Simulation summary

- TaNbCN in P-3m1: rSCAN average volume per atom 11.3 Å³ per atom
- SrMgO2 in I41/amd: rigid-ion Morse (force field) average volume per atom 13.6 Å³ per atom
- Bi2O2Se (bismuth oxyselenide) in I4/mmm, under 2.5 GPa: PBEsol average volume per atom 17.7 Å³ per atom [experiment: Bi2O2Se (I4/mmm) at ambient pressure: volume = 18.49 Å³/atom (diffraction)]
- CuInSi2O6 in R32: PBEsol average volume per atom 8.8 Å³ per atom
- Rb2SnBrI3 in Immm: PET-OMat-S (machine-learned potential) average volume per atom 49.3 Å³ per atom
- Ba3SrTa2O9 in P-3m1: LDA average volume per atom 14.9 Å³ per atom [experiment: Ba3SrTa2O9 (P63/mmc): volume = 16.34 Å³/atom (diffraction)]
- Nb5Cr in Cmmm: r2SCAN-L average volume per atom 17.0 Å³ per atom
- ZnYSn2 in P4/mmm: rVV10 average volume per atom 23.9 Å³ per atom